Computed values

Compound	Space group	Case	Functional	Remark	Result	experimental value
L21 Cu$_{2}$TiIn	-	(110) face	RPBE	-	ΔE_CO* (RPBE) -1.63 eV	-
Li$_{31}$MnO$_{8}$SCl$_{15}$	P4mm	-	r²SCAN	-	formation energy -1.97 eV/atom	-
Ti$_{5}$Ge$_{4}$	P4$_{1}$2$_{1}$2	-	r²SCAN	-	mass per unit volume 6.11 g/cm³; decomposition energy (negative if stable) -19 meV/atom; atomization energy per atom 5.06 eV/atom; density of states at the Fermi energy 0.66 per eV per atom	-
EuAg8Hg15Ga8S32	P-4	-	HSE06	-	computed band-gap energy 0.47 eV	-
B2 TbMg	-	$\mathrm{H_{i}}$	r²SCAN	4f moments left out	E$_{b}$ of one added H atom 0.67 eV; relaxation volume of one H interstitial -2.8 Å3; change in total cell magnetisation on addition of one hydrogen atom 0.60 μB	-
β1-NiZn	P4/mmm	-	r²SCAN	-	mass per unit volume 8.91 g/cm³; decomposition energy (negative if stable) -51 meV/atom; atomization energy per atom 3.32 eV/atom; density of states at the Fermi energy 0.27 per eV per atom	-
NiHf7Ge16O48	P2	-	r²SCAN	-	net magnetization 0.00 Bohr magnetons per atom	-
Cd(OH)2	Cm	-	r²SCAN	-	bulk elastic modulus 64 GPa	Cd(OH)2 (P-3m1): bulk modulus = 37.6 GPa (powder, 300 K, X-ray diffraction in a diamond anvil cell)